First-principles data

[rev-vdW-DF2] titanium oxybromide (space group Pmmn, no. 59), nanosheet, 1 layer: work function = 5.04 eV
[PBE] tantalum(IV) sulfide, neutral Ta vacancy defect in a sheet, 36-atom cell: work function = 5.24 eV
[PBE] intermetallic NiZnAl2 (space group P2_1/m, no. 11), (100) facet, 12.4 Å film: work function = 4.12 eV
[r2SCAN] TiSe (space group Pnma), (001) surface, 9.4 Å film: work function = 3.98 eV
[LDA] CoFe (space group Imma), (001) surface, 4.0 Å film: work function = 4.83 eV
[RPBE] TaNb (space group Pm-3m), (110) surface, 11.6 Å film: work function = 4.68 eV
[LDA] CuFeCl4 (space group C2/m), sheet, 1 layer: work function = 6.20 eV
[LDA] LaNi2Si (lanthanum nickel silicide) (space group R-3m, no. 166), (11-20) facet, 8.0 Å film: work function = 3.92 eV
[PBE] B2 cobalt aluminide (space group Pm-3m, no. 221), (110) facet, 6.0 Å film: work function = 4.80 eV
[PBE+D3(BJ)] TaWSe4 (tantalum tungsten selenide) (space group Cm, no. 8), nanosheet, 1 layer: work function = 5.27 eV
[PBE] lanthanum monoselenide, (001) slab, about 9 Å thick: work function = 2.36 eV
[r²SCAN+rVV10] LiCo2GaO4 (space group C2/m), (010) surface, 4.2 Å film: work function = 4.27 eV
[PBE] PdCoO2 delafossite, (11-20) facet, 4.2 Å film: work function = 4.53 eV; vs expt.: PdCoO2 (R-3m): work function = 7.8 eV (single crystal, (0001) face, scanning tunnelling microscopy)
[rSCAN] intermetallic LiZn (space group Fd-3m, no. 227), (001) facet, 4.5 Å film: work function = 3.43 eV
[PBEsol] intermetallic AuCu3Sn4 (space group P-3m1, no. 164), (10-10) facet, 7.2 Å film: work function = 4.28 eV
[r2SCAN] δ′-dititanium nitride (space group I4_1/amd, no. 141), (001) facet, 4.4 Å film: work function = 3.27 eV
[PBEsol] CoAuSi2 (cobalt gold silicide) (space group Pmn2_1, no. 31), (100) facet, 5.2 Å film: work function = 4.65 eV
[PBEsol] MnP-type platinum silicide, (010) facet, 5.4 Å film: work function = 4.89 eV; vs expt.: PtSi (Pnma): work function = 5.4 eV (approximate mid-value of reported values)
[PBE] ordered Mg0.5Zn0.5 (space group C2/m, no. 12), (001) facet, 13.8 Å film: work function = 3.69 eV
[RPBE] intermetallic TiRe, (010) slab, about 9 Å thick ({110} on the underlying cubic axes): work function = 4.11 eV
[AM05] intermetallic AuCuIn8 (space group C222, no. 21), (010) facet, 6.1 Å film: work function = 3.87 eV
[r2SCAN] FeSi-type chromium monosilicide, (001) facet, 4.5 Å film (remark: doubtful): work function = 4.65 eV; vs expt.: CrSi (P213): work function = 3.47 eV (298 K)
[PBEsol] FeCoTe2 (iron cobalt telluride) (space group Imm2, no. 44), (100) facet, 3.9 Å film (remark: doubtful): work function = 4.38 eV
[PBEsol] ε-FeSi-type nickel monosilicide, (001) facet, 11.2 Å film: work function = 4.77 eV; vs expt.: NiSi (Pnma): work function = 4.82 eV